Calculated properties

crystal	symmetry	system	functional	average volume per atom [A^3/atom]	experiment
ordered Sn0.5Ge0.5	Cmc2_1	-	PET-OMAD-S (machine-learned potential)	27.4	-
InAg2Lu	Fm-3m	-	PET-OMAD-S (machine-learned potential)	19.8	-
LaPdGaSn	R3m	-	PET-OMAD-S (machine-learned potential)	22.6	-
Pd2ScMg2	C2/m	-	WC	17.3	-
Ga2In4P3As3	P3m1	-	GGA-PBEsol	24.9	-
In2Au	Fm-3m	+1.5% [110] uniaxial strain	HSE06	24.0	unstrained In2Au (Fm-3m): volume = 22.91 Å³/atom (diffraction)
ordered SnSi1.5Ge0.5C2	R3m	at 1.5 GPa	HSEsol	14.0	-
Hg3BeS4	P-43m	-	PET-OMat-S (machine-learned potential)	23.1	-